Calculated properties

compound & space group & system & method & atomic volume [Å3/atom] & observed \\
\hline
CN3Zr4 & Pm-3m, No. 221 & - & MACE-MPA-0 (machine-learned potential) & 12 & - \\
B2CoV & I-4m2, No. 119 & - & DFT (r2SCAN) & 8 & - \\
TaW3 & Ama2, No. 40 & [001] axis strained uniaxially by +1.5% & EAM (force field) & 17 & - \\
AlGa3O6 & Cm, No. 8 & under 12 GPa pressure & GFN1-xTB (tight binding) & 10 & - \\
alpha-tin & - & under biaxial strain of -0.75% in the (001) plane & PET-OMat-S (machine-learned potential) & 37 & unstrained Sn (Fd-3m): volume = 34.19 Å³/atom (diffraction) \\
Ba4CaO15Zr5 & Cmmm, No. 65 & [001] axis strained uniaxially by -1% & DFT-PBE & 15 & - \\
MoS4W & P-3m1, No. 164 & - & rev-vdW-DF2 & 18 & - \\
Co4MnNi3 & P-4m2, No. 115 & - & MEAM (force field) & 11 & - \\
Ni2Pd & P63/mmc, No. 194 & - & EAM (force field) & 13 & - \\
MgSn5O6 & Pm & at 5 GPa & r2SCAN+D3(BJ) & 16 & - \\
InGaSb2 & F-43m & - & PBEsol+D3 & 32 & - \\
cadmium sulfide & P63mc, No. 186 & - & rev-vdW-DF2 & 26 & CdS (F-43m): volume = 24.81 Å³/atom (diffraction) \\
HgMgS2 & R3m, No. 160 & under biaxial strain of -1.2% in the (0001) plane & DFT-PBEsol & 24 & - \\
Hf3O8Zr & P-4m2, No. 115 & - & PET-MAD-S 1.6 (machine-learned potential) & 11 & - \\
FeMnNiPd & Pmmm, No. 47 & [010] axis strained uniaxially by -1% & PET-OMat-S (machine-learned potential) & 13 & - \\
AsB4N2P & P1, No. 1 & [001] axis strained uniaxially by +2% & GFN1-xTB (tight binding) & 10 & - \\